Computed values

When NaReO3 (P-1) is calculated with r2SCAN meta-GGA, the atomic volume is 12.6 Å^3/atom.

When STe3Zn4 (I-42m, no. 121) is calculated with r²SCAN+rVV10, the atomic volume is 25.7 Å^3/atom.

When N4Th3 (R-3m, no. 166) is calculated with r²SCAN+rVV10, the atomic volume is 16.8 Å^3/atom. Measurements on N4Th3 (R-3m) find a volume of 16.94 Å³/atom (diffraction).

We ran DFT (PBE) on CuNi5Te2 (I4/mmm, no. 139) and found that its atomic volume is 16.7 Å^3/atom.

When F9Mo2Rb3 (R3m, no. 160) is calculated with r²SCAN+U, the atomic volume is 17.6 Å^3/atom.

When MnAuF5 (P4/mmm) is calculated with r²SCAN+U, the atomic volume is 17.7 Å^3/atom.

When I2Zr (C2/m, no. 12) is calculated with r²SCAN+D3, the atomic volume is 33.3 Å^3/atom. Experimentally, I2Zr (P21/m) has a volume of 31.61 Å³/atom (diffraction).

We ran r²SCAN+U on Fe2Na2NiO5 (R3m, no. 160) and found that its atomic volume is 10.4 Å^3/atom.

When zinc-blende BeS (F-43m) is calculated with r2SCAN meta-GGA, the atomic volume is 14.4 Å^3/atom.

We ran r2SCAN meta-GGA on Nd2S5Sn (Pbam, no. 55) and found that its atomic volume is 22.1 Å^3/atom. Measurements on it find a volume of 21.40 Å³/atom (293 K, diffraction).

When B2C6Nb4Ta3 (R-3m, no. 166) is calculated with r2SCAN meta-GGA, the atomic volume is 10.8 Å^3/atom.

When La2TiH2O4 (Fmm2) is calculated with r²SCANh, the atomic volume is 12.5 Å^3/atom.

When AsHLiY (P-6m2, no. 187) is calculated with DFT (PBE), the atomic volume is 14.6 Å^3/atom.

When NbIn7S2 (P-6m2) is calculated with r²SCAN+rVV10, the atomic volume is 23.8 Å^3/atom.

When PRhY (P6_3/mmc, no. 194) is calculated with DFT (PBE), the atomic volume is 18.7 Å^3/atom.

We ran r2SCAN meta-GGA on Ca3HgN (Cmcm, no. 63) and found that its atomic volume is 23.8 Å^3/atom.

When NaBiO2 (C2/c) is calculated with DFT (PBE), the atomic volume is 16.1 Å^3/atom. Measurements on it find a volume of 15.60 Å³/atom (diffraction).

We ran HSE06 hybrid DFT on Mg7S10Y2 (P-1, no. 2) and found that its atomic volume is 19.6 Å^3/atom.

We ran r2SCAN meta-GGA on Ba2CsInO9Pa2 (P-3m1, no. 164) and found that its atomic volume is 16.6 Å^3/atom.

We ran rev-vdW-DF2 on Cl2O4SSe (P1, no. 1) and found that its atomic volume is 21.0 Å^3/atom.

When BaMg2Sb2 (P-3m1, no. 164) is calculated with DFT (PBE), the atomic volume is 32.9 Å^3/atom. Experimentally, it has a volume of 31.92 Å³/atom (diffraction).

We ran r2SCAN meta-GGA on CuNaO2 (R-3m, no. 166) and found that its atomic volume is 10.0 Å^3/atom. When CuNaO2 (C2/m) is measured, the volume is 11.44 Å³/atom (diffraction).

When MnO4P (P2_1/c, no. 14) is calculated with r²SCAN+U+rVV10, the atomic volume is 11.1 Å^3/atom.

When CrB-type GeSr (Cmcm, no. 63) is calculated with DFT (PBE), the atomic volume is 29.3 Å^3/atom. When GeSr (Cmcm) is measured, the volume is 28.46 Å³/atom (diffraction).